With HSE06 hybrid DFT, we obtain for intermetallic WPtAu (P4/nmm) a bulk modulus B$_{0}$ of 226 GPa.

Calculations on Ge$_{2}$Si (I4/mcm) with SevenNet-l3i5 (machine-learned potential) yield a heat of formation of 0.4 eV/atom.

Calculations on AgAuBr$_{2}$Cl$_{2}$ (P-1) (-3% (001) biaxial strain) with HSE03 yield a theoretical bandgap energy of 1.2 eV.

Calculations on B5N2P2As (Imm2) with r2SCAN+D4 (remark: doubtful) yield a static ε$_{r}$ of 12.

With r2SCAN+rVV10, we obtain for the barium zirconium tungsten oxide BaZrWO$_{6}$ (P312) an electron effective mass of 2.30 m₀.

Experiment gives Rb2PdH4 (P42/mnm) a volume of 20.60 Å³/atom (diffraction). With MACE-MPA-0 (machine-learned potential), we obtain for the rubidium palladium hydride Rb$_{2}$PdH$_{4}$ (P4$_{2}$/mnm) a volume per atom of 21 Å³ per atom.

Calculations on Cr3PdN (Pm-3m) with r2SCAN meta-GGA yield an electronic density of states near the Fermi level (within about 0.4 eV) of 1.217 states/eV per atom and a highest phonon frequency at q = 0 for the cell used in the calculation of 680.9 1/cm.

Calculations on Eu$_{3}$LaPo$_{4}$ (Pm-3m) with r2SCAN meta-GGA yield a heat of formation of -1.6 eV/atom.

Calculations on intermetallic Ta$_{4}$Ni$_{7}$Ir (C2/m) with r2SCAN meta-GGA yield a heat of formation of -0.2 eV/atom.

With HSE06+D3(BJ), we obtain for In3GaTe2S2 (Cm) (remark: doubtful) an electron effective mass of 0.20 m₀.

Calculations on the tantalum zirconium tungsten carbide Ta$_{2}$ZrWC$_{3}$ (R3m) with r2SCAN meta-GGA yield an electronic density of states near the Fermi level (within about 0.2 eV) of 0.369 states/eV per atom.

Calculations on the lanthanum titanium oxide La$_{4}$Ti$_{3}$O$_{12}$ (R-3) (+1.2% (11-20) biaxial strain) with GGA-PBEsol yield a lowest Γ-point phonon frequency excluding acoustic modes (imaginary reported as negative) of 69.49 1/cm, a one-third of the trace of the high-frequency dielectric tensor of 6.076 and a n$_{∞}$ (orientational average) of 2.465.

Calculations on Ga$_{2}$GeMgN$_{4}$ (I-42m) with GGA-PBEsol yield a Debye temperature from elastic wave velocities of 619.7 K.

Calculations on intermetallic Ag$_{2}$Zn$_{3}$ (P-3m1) with PET-MAD-S 1.6 (machine-learned potential) (remark: without LO-TO splitting) yield a highest optical phonon frequency at Γ of 199 1/cm.

Calculations on intermetallic IrNiCu (I4mm) with DFT-LDA yield a lowest Γ-point phonon frequency excluding acoustic modes (imaginary reported as negative) of 147.7 1/cm.

With r2SCAN meta-GGA, we obtain for Ca4GeS5 (I4) a directionally averaged hole effective mass (harmonic mean) of 0.804 m₀, an arithmetic mean of the Voigt and Reuss shear moduli of 37.03 GPa, a VRH-averaged elastic modulus E of 91.38 GPa, a single-crystal elastic constant C11 of 124.1 GPa and a single-crystal elastic constant C12 of 29.47 GPa.